1. Sn3Si (space group P3m1): DFT-PBE calculated band gap 0.00 eV
2. hexagonal ordered YIn₀.₅Ga₀.₅O₃ (space group No. 187), on the lattice of Bi2InGaO6: HSE06@PBE calculated band gap 3.11 eV
3. trigonal ZnCd₅Te₆ (zinc cadmium telluride) (space group No. 157), +1% biaxial strain in the (0001) plane: HSEsol calculated band gap 1.42 eV
4. TaTiN2 (space group Imm2): DFT-PBE calculated band gap 0.00 eV
5. orthorhombic Ga₃P₂As (space group No. 44), -1.2% uniaxial strain along [001]: DFT (r2SCAN) calculated band gap 1.67 eV
6. B2 IrAl (space group Pm-3m), at 2 GPa: optB88-vdW calculated band gap 0.00 eV
7. monoclinic hafnium tetrachloride (space group No. 13): GLLB-SC calculated band gap 6.37 eV
8. SnSi5 (space group P21/m), +2% biaxial strain in the (001) plane: DFT (r2SCAN) calculated band gap 0.52 eV
9. orthorhombic intermetallic MoPtNiAl₃ (space group No. 38): DFT-PBEsol calculated band gap 0.00 eV
10. rhombohedral ordered W₀.₅Mo₀.₅S₂ (space group No. 160), +2.4% biaxial strain in the (0001) plane, other dimensions held: GFN1-xTB (tight binding) (remark: doubtful: it relaxed to a cell whose proportions differ from the given one's by over 8%) calculated band gap 0.50 eV; vs measured: W0.5Mo0.5S2 (R3m): optical gap 1.87 eV (nanostructure, 1 layer, 295 K, reflectance contrast)
11. MAX-phase Mo₂GaC: DFT-PBE calculated band gap 0.00 eV; vs measured: band gap 0 eV (MAX phase, a metal, no gap)
12. trigonal InSc₂N₃ (indium scandium nitride) (space group No. 156): DFT-PBEsol calculated band gap 1.68 eV
13. monoclinic ZrSi₅N₈ (space group No. 6), -0.8% biaxial strain in the (100) plane: HSE06@PBE calculated band gap 4.03 eV
14. Hf3ZrO8 (space group P-42m), -2.4% biaxial strain in the (001) plane: WC calculated band gap 4.37 eV
15. pyrite-type ZnSe2 (space group Pa-3), -2% uniaxial strain along [110]: PBE+D4 calculated band gap 0.62 eV
16. trigonal Li₅AgCl₆ (lithium silver chloride) (space group No. 164), -1.5% uniaxial strain along [1-100]: DFT-PBE calculated band gap 3.33 eV
17. trigonal ordered Mg₀.₅Zn₀.₅O (space group No. 156), -4.5% biaxial strain in the (0001) plane: DFT-PBE calculated band gap 1.82 eV; vs measured: Mg0.5Zn0.5O (alloy): band gap 4.5 eV (film, metastable solid solution)
18. orthorhombic TaNb₂C₃ (tantalum niobium carbide) (space group No. 71), +1.5% biaxial strain in the (001) plane: DFT-PBE calculated band gap 0.00 eV
19. rhombohedral intermetallic YCo₃ (space group No. 166), -0.8% biaxial strain in the (0001) plane: DFT-PBEsol calculated band gap 0.00 eV
20. orthorhombic intermetallic TaMo₂ (space group No. 69), +0.75% biaxial strain in the (001) plane: DFT-PBE calculated band gap 0.00 eV
21. Sr3HfTi2O9 (space group P4/mmm): HSEsol calculated band gap 3.21 eV
22. simple cubic silicon, at 2.5 GPa: GFN1-xTB (tight binding) calculated band gap 0.00 eV; vs measured: Si (phase not stated) at ambient pressure: band gap 1.12 eV (near room temperature)
23. tetragonal ordered GaP₀.₅Sb₀.₅ (space group No. 115): GW (G0W0 from PBE) calculated band gap 0.74 eV
24. HfSSe (space group P3m1): hybrid DFT (HSE06) calculated band gap 1.25 eV
25. monoclinic ordered In₀.₅Ga₀.₅N (space group No. 8), -1.6% uniaxial strain along [100]: GLLB-SC calculated band gap 1.04 eV; vs measured: In0.5Ga0.5N (alloy, wurtzite, P63mc): band gap 1.75 eV (film, 295 K, optical absorption)
26. AlBN2 (space group P3m1): HSE06@PBE calculated band gap 2.00 eV
27. trigonal In₆As₅N (space group No. 157), +2.4% biaxial strain in the (0001) plane, other dimensions held: hybrid DFT (HSE06) calculated band gap 0.00 eV
28. Zn4GeSiO8 (space group I-4): rev-vdW-DF2 calculated band gap 2.39 eV
29. ZrSnS₄ (zirconium tin sulfide), free-standing 2D crystal: DFT-PBEsol calculated band gap 0.22 eV
30. cubic ordered In₀.₇₅Al₀.₂₅P (space group No. 215), -1.2% biaxial strain in the (001) plane: GW (G0W0 from PBEsol) calculated band gap 1.77 eV; vs measured: In0.75Al0.25P (alloy, P63mc): band gap 2.05 eV (nanostructure, 300 K, cathodoluminescence)
31. tetragonal intermetallic Ru₂CoPd (space group No. 123), on the lattice of Fe2CoPd: PW91 calculated band gap 0.00 eV
32. wolframite-type MgWO4 (space group P2/c), -0.8% biaxial strain in the (100) plane: DFT (r2SCAN) calculated band gap 3.66 eV; vs measured: unstrained MgWO4 (P2/c): band gap 4.95 eV (77 K, excitation threshold of thermally stimulated luminescence)